{"compound": "tetragonal ordered Sc0.8In0.2N", "space_group": "I4/m, No. 87", "method": "r2SCAN+rVV10", "remark": "doubtful: it includes the strain energy of another functional's geometry", "energy of formation [eV/atom]": -1.82}
{"compound": "rhombohedral Ta2BeCo3", "space_group": "R-3m, No. 166", "method": "MACE-MPA-0 (machine-learned potential)", "lowest optical phonon at the zone centre (negative if imaginary) [cm⁻¹]": 71.73}
{"compound": "Rb2TeO4", "space_group": "I4/mmm", "method": "SCAN+rVV10", "energy of formation [eV/atom]": -1.61}
{"compound": "Ti2ZnGe3", "space_group": "Amm2", "method": "r2SCAN+SOC", "volume [Å³/atom]": 15.7}
{"compound": "trigonal TiSnPtSe6", "space_group": "P3m1, No. 156", "method": "HSE06+D3(BJ)", "energy of formation [eV/atom]": -0.70}
{"compound": "tetragonal CaCuTeF", "space_group": "P4/nmm, No. 129", "system": "biaxially strained by -1.5% in the (001) plane", "method": "SevenNet-0 (machine-learned potential)", "remark": "without LO-TO splitting", "top optical phonon [cm-1]": 273}
{"compound": "TlSe-type InGaTe2", "space_group": "I4/mcm", "system": "+2% biaxial strain in the (110) plane, other dimensions held", "method": "DFT-r2SCAN", "mean distance to the nearest neighbour [Å]": 2.862, "shortest distance from In to its first shell of neighbours [Å]": 3.460, "longest distance from In to its first shell of neighbours [Å]": 3.670}
{"compound": "cubic CoNi7", "space_group": "Fm-3m, No. 225", "method": "HSE12", "net moment [μB/atom]": 1.04}
{"compound": "LiO", "space_group": "Immm", "method": "vdW-DF2", "calculated band gap [eV]": 1.47, "experiment": "LiO (P63/mmc): optical gap = 3.0 eV (powder, 295 K, UV/Vis diffuse reflectance)"}
{"compound": "Ag2HgSiO4", "space_group": "I-42m", "method": "DFT-r2SCAN", "energy of formation [eV/atom]": -1.22}
{"compound": "cubic TiTaWAl", "space_group": "F-43m, No. 216", "method": "DFT-PBEsol", "energy of formation [eV/atom]": -0.17}
{"compound": "trigonal YHf2N3", "space_group": "P-3m1, No. 164", "system": "-1% uniaxial strain parallel to [0001]", "method": "DFT-r2SCAN", "mean transverse strain [%]": 0.243}
{"compound": "NbO", "space_group": "Pm-3m", "system": "+0.5% uniaxial strain along [111]", "method": "N12", "volume [Å³/atom]": 12.2, "experiment": "unstrained NbO (Pm-3m): volume = 12.44 Å³/atom (diffraction)"}
{"compound": "La2ZnGe", "space_group": "Fm-3m", "method": "HISS+SOC", "density of states within about 0.2 eV of the Fermi level [states/eV per atom]": 0.481, "mean Fermi velocity [10⁵ m/s]": 5.259}
{"compound": "monoclinic KSnFI2", "space_group": "P2_1/m, No. 11", "method": "rVV10", "volume [Å³/atom]": 32.1}
{"compound": "tetragonal SrMg2Lu", "space_group": "P4/mmm, No. 123", "method": "DFT-HSE06", "remark": "doubtful", "mean Fermi velocity [10⁵ m/s]": 4.395}